Zn2MgO3 (space group No. 119), +2% (110) biaxial strain by WC -> computed minimum vertical band gap 1.285 eV [lab value: Zn2MgO3 (alloy, P63mc): band gap = 3.99 eV (film, optical transmission)]
Fr3CuAg2Bi2 (space group P-1), P-1 order with 67% unlike pairs by PBEsol -> energy relative to the C2/m ordering with 67% unlike pairs -0.017 meV/atom
Bi2Mn2Ra (space group No. 139) by MS-PBEl (remark: not the ground state; doubtful: it includes the strain energy of another functional's geometry) -> formation energy -0.23 eV/atom
Co8RhPt (space group No. 83), +1% (001) biaxial strain by SevenNet-l3i5 (machine-learned potential) -> cell volume per atom 11.7 Å³/atom
NiInLi2F8 (space group No. 65), external pressure of 3 GPa by r2SCAN (remark: doubtful) -> mh* (harmonic average over directions) 4.169 m_e
MnRu2PtNi4 (space group P4/mmm), on the lattice of MnFe2PtNi4 by LDA -> net magnetic moment μ 0.15 μB/atom
B2Al5P7 (space group No. 160), external pressure of 2 GPa by r2SCAN -> electron effective mass 0.41 m_e
Pb5SO8 (space group No. 14), -2% (001) biaxial strain by HSE06 -> computed minimum vertical band gap 3.359 eV
Mo2GaSi (space group P63/mmc) by PBEsol -> formation energy 0.07 eV/atom
La4SiGe3 (space group Cm) by r2SCAN -> bulk modulus B0 67 GPa
CrV2WN4 (space group P-6m2), P-6m2 order with 18% unlike pairs by r2SCAN -> a-axis length 2.774 Å, c-axis lattice parameter 10.68 Å, ρ 9.186 g cm⁻³, average nearest-neighbor distance 2.074 Å
C4H2N2O4 (space group No. 14), external pressure of 4.5 GPa by SevenNet-0+D3(BJ) (machine-learned potential) -> softest optical mode frequency at q = 0 (negative if unstable) 109.7 cm^-1